DFT results

Ni$_4$MnGe$_6$ [I$\bar{4}$2m] by DFT (PBEsol) (remark: without LO-TO splitting) → highest optical phonon frequency at Γ 314 cm-1
Cu$_2$AgSbSe$_4$ [I$\bar{4}$2m] by hybrid DFT (HSE06) (remark: doubtful) → calculated band gap E$_g$ 0.44 eV
ordered Sr$_{0.25}$Ba$_{0.75}$Au [P3m1] by DFT (r2SCAN) → volume 40.3 Å3/atom
CrSbS$_2$ [C2/m] by DFT (r2SCAN) → lattice parameter a 6.023 angstrom, lattice parameter b 3.478 angstrom, unit-cell edge length c 8.262 angstrom, theoretical density 4.705 g/cm^3, average nearest-neighbour interatomic distance 2.470 angstrom, lattice parameter β (conventional cell) 104.0 degrees
Ru$_2$N [I4$_1$/amd] by DFT (PBEsol) → near-Fermi-level density of states (DOS, window half-width ≈ 0.2 eV) 1.217 states/eV per atom
Al$_2$Co$_5$Zr [R$\bar{3}$m] by DFT (PBEsol) (remark: doubtful) → near-Fermi-level density of states (DOS, window half-width ≈ 0.2 eV) 0.985 states/eV per atom, degree of spin polarisation around E$_F$ -44.63 %, maximum site-projected spin moment 1.689 Bohr magnetons
ZnZrMg [P4/nmm] by DFT (PBEsol) → volume 19.1 Å3/atom
WAs2 [C2/m], +0.8% biaxial strain in the (001) plane by DFT (r2SCAN) → volume 17.2 Å3/atom
B20 cobalt monosilicide by hybrid DFT (HSE06) → incompressibility 253 GPa; vs experiment: bulk modulus 207 GPa
tellurium disulfide (TeS$_2$) [P4$_1$2$_1$2] by HSE12 → absorption edge at α = 10 μm⁻¹ 2.249 eV, reflectance at 589 nm 37.57 %, refractive index at 589 nm 4.165, 589 nm extinction coefficient 0.095, refractive index at 193 nm 1.462, 193 nm extinction coefficient 1.884
defect chalcopyrite CdAl2Se4 [I-4], +1.6% biaxial strain in the (001) plane, other dimensions held by r2SCAN+D3(BJ) → calculated direct band gap 2.520 eV; vs experiment: unstrained CdAl2Se4 (I-4): band gap 3.08 eV (13 K, optical energy gap)
InGa$_2$B$_2$As$_5$ [Imm2] by DFT (r2SCAN) → theoretical density 5.488 g/cm^3, average nearest-neighbour interatomic distance 2.235 angstrom, lattice parameter a 3.784 angstrom, lattice parameter b 19.52 angstrom, unit-cell edge length c 5.329 angstrom, average In-site bond length (4 nearest neighbors) 2.587 angstrom